Calculated properties

BaZnCd2O4 in P4/mmm
functional: GGA-PBE
volume per atom: 16 Å³ per atom

zinc blende gallium(III) phosphide
functional: r²SCAN
volume per atom: 21 Å³ per atom
experimental value: volume 20.24 Å³/atom (diffraction)

PbHgSeTe in R3m, at p = 0.5 GPa
functional: GGA-PBEsol
volume per atom: 27 Å³ per atom

lutetium orthotantalate (LuTaO₄) in P4̄m2, at p = 10 GPa
functional: GGA-PBE
volume per atom: 11 Å³ per atom
experimental value: LuTaO4 (P2/c) at ambient pressure: volume 11.92 Å³/atom (diffraction)